Crystal; Symmetry; System; Theory; Remark; Result; measured
tetragonal CuZrTi₄; P4/mmm, tetragonal; -; SevenNet-l3i5 (machine-learned potential); doubtful: it relaxed to a cell whose proportions differ from the given one's by over 8%; "shear modulus (Hill average) 16.23 GPa; Young's modulus (Hill average) 46.39 GPa; elastic constant C11 128.4 GPa; elastic constant C12 96.96 GPa; elastic constant C13 106.1 GPa; elastic constant C33 109.1 GPa"; -
tetragonal ordered Rb₂S₀.₅Se₀.₅; P4/mmm, tetragonal; -0.5% biaxial strain in the (001) plane; HSE06; -; lowest optical phonon at the zone centre (negative if imaginary) 46.40 cm⁻¹; -
CsCl-type KH; Pm-3m; -; r2SCAN; without LO-TO splitting; highest zone-center phonon 432 cm⁻¹; -
rhombohedral SnTe; R3̄m, rhombohedral; -0.75% biaxial strain in the (0001) plane; LDA; -; calculated band gap 0.00 eV; unstrained SnTe (Fm-3m): band gap = 0.2 eV